First-principles data

1. Ti₂Cu₃ [I4/mmm], applied [001]–[100] shear of +0.75%: HISS magnetic moment per atom 0.39 μB/atom
2. fct PtFe: OFR2 (remark: not the ground state) magnetic moment per atom 0.00 μB/atom [expt.: net moment = 1.7 μB/atom]